DFT results

Within PET-OMAD-S (machine-learned potential), WC-type MoP (under 4 GPa pressure) (remark: without LO-TO splitting) is found to have an ω_max(Γ) of 411 cm-1. Experiment gives MoP (P-6m2) at ambient pressure a highest zone-centre phonon of 409 cm⁻¹ (single crystal, Raman at room temperature).

NaNGeO (No. 160) was studied in DFT (PBE) (remark: without LO-TO splitting), where its ω_max(Γ) equals 978 cm-1.

InGa2PAs2 (No. 119) was studied in DFT (PBEsol) (remark: without LO-TO splitting), where its ω_max(Γ) equals 334 cm-1.

Within DFT (PBEsol), MoCo2Ag (No. 123) (remark: without LO-TO splitting) is found to have an ω_max(Γ) of 265 cm-1.